We ran PET-OMat-S (machine-learned potential) on Ca1 O4 W1 [I41/a, no. 88] and found that its V/N is 13.6 Å³/atom. Measurements on Ca1 O4 W1 (I41/a) find a volume of 13.02 Å³/atom (298 K, diffraction).